First-principles data

r2SCAN predicts that La2Ni3Sb4 (P-4m2) has a calculated energy band gap of 0.00 eV.

HSE06 gives AgMg2AlSe4 (I-42m) a calculated energy band gap of 2.91 eV.

DD-r²SCANH with spin-orbit coupling gives Ba2AlSbS5 (Pnma) a calculated energy band gap of 3.84 eV. Experiment gives it a band gap of 2.57 eV (powder, 295 K, diffuse reflectance).

HSE06 gives Tl3MnO6 (R-3) a calculated energy band gap of 0.00 eV.